First-principles data

Calculations on the (010) surface of CoNiCu (Imm2) (5.3 Å film) with DFT-PBE yield a calculated band gap of 0.0 eV. Calculations on ordered Si0.5Ge0.5O2 (C222_1) with DFT-PBE yield an E_f of -2.2 eV/atom. With DFT (LDA), we obtain for the (11-20) surface of KBiS2 (R-3m) (12.3 Å film) an EA of 2.9 eV. Calculations on the (100) surface of SiSn (Pmm2) (10.5 Å film, hydrogen-capped) with DFT-PBEsol yield an E_surf with the bulk solid and H2 molecules as reference states of 0.228 J/m². Calculations on a (100)-oriented surface of IrSbS (Pmn2_1) (11.5 Å film) with DFT (LDA) yield a mean distance to the closest neighbouring atom of 2.380 angstrom, a distance between the top and bottom atomic planes of the slab of 9.777 angstrom and a shortest interatomic contact of 2.214 angstrom. Calculations on ordered AuZn0.75Cd0.25 (R-3m) with DFT-PBEsol yield a volume per atom of 16 A^3/atom. With DFT-r2SCAN, we obtain for Si6SnGe5 (P31m) an empirically estimated Vickers hardness of 8.792 GPa, an aggregate compressional wave velocity V_P of 6.238 km s⁻¹, an aggregate shear-wave velocity V_S of 3.791 km s⁻¹ and an elastic Debye temperature θ_D of 443.6 K. With PBE+D3(BJ), we obtain for a neutral Te self-interstitial (Te_i) in GaLaTe3 (P3m1) (35-atom cell) a largest displacement magnitude among host-lattice atoms of 1.908 angstrom. With DFT-r2SCAN, we obtain for a (010)-oriented surface of ZrTiCrN3 (Imm2) (8.8 Å film) a magnetic moment of 0.4 μB/atom. With DFT-PBE, we obtain for AlGaBAs3 (P3m1) a volume per atom of 20 A^3/atom. With r2SCAN+rVV10, we obtain for MgMn6Ge6 (P6/mmm) (remark: doubtful: it includes the strain energy of another functional's geometry) an E_f of -0.2 eV/atom. With PBE0@PBE, we obtain for the (100) surface of Mg5ZnO6 (C2/m) (19.0 Å film) a VBM depth below vacuum of 6.8 eV. Calculations on ordered InBr0.5I0.5 (Amm2) with r2SCAN+rVV10 yield an electron effective mass m* of 0.24 m_0. With PBE+D3(BJ), we obtain for a sheet of epsilon-GaTe (P-6m2) (1 layer) a VBM depth below vacuum of 5.3 eV. In the lab, GaTe (C2/m) shows an ionisation energy of 4.95 eV. With MACE-MPA-0 (machine-learned potential), we obtain for a (010)-oriented surface of GeSc2SeTe3 (Imm2) (8.8 Å film) an E_surf of 0.3 J/m². Calculations on a (11-20)-oriented surface of 2H-copper gallium oxide (7.4 Å film) with HSEsol yield a calculated lowest direct band-gap energy E_dir of 2.127 eV. When bulk CuGaO2 (Pna21) is measured, the band gap is 1.47 eV (powder, diffuse reflectance absorption edge). Calculations on AlPtCo2 (Pmmm) with revPBE yield an average DOS within approximately ±0.2 eV of the Fermi level of 1.178 states/eV per atom, a mean carrier speed at the Fermi energy of 2.293 10⁵ m/s, a spin polarization ratio near the Fermi energy of -66.95 % and a largest single-site spin moment (m_max) of 1.229 μB. Calculations on Hf3VO8 (Cm) with DFT-r2SCAN yield an average nearest-neighbor distance around Hf (CN = 5) of 2.045 angstrom. With DFT (LDA), we obtain for a neutral vacant P site (Va_P) in rock-salt zirconium monophosphide (32-atom cell, P-rich) (remark: doubtful: it includes the strain energy of another functional's geometry) an energy of formation of 3.0 eV. With DFT-r2SCAN, we obtain for Ta substituting for Nb (site 1 of 3) in Hf2Nb3WN6 (P3m1) (16.7% Ta) an average DOS within approximately ±0.4 eV of the Fermi level of 0.290 states/eV per atom. With DFT (LDA), we obtain for a (001)-oriented surface of wolframite-type nickel tungstate (9.7 Å film) a distance between the top and bottom atomic planes of the slab of 8.868 angstrom. Calculations on MoSeTe (P6_3mc) (under +1% of biaxial strain in the (0001) plane) with PBE+D3(BJ) yield a calculated largest energy gap near the Fermi level of 0.524 eV and a calculated gap between the highest occupied and lowest unoccupied levels of 0.524 eV. With HSE06@PBE, we obtain for a (110) film of HgTe (about 12 Å thick) a calculated lowest direct band-gap energy E_dir of 0.984 eV. With DFT-PBE, we obtain for neutral interstitial N (N_i) in Al5CuMoW (Cmmm) (under +1.5% of biaxial strain in the (110) plane (on the ordered crystal's own axes), 32-atom cell) a largest displacement magnitude among host-lattice atoms of 0.279 angstrom.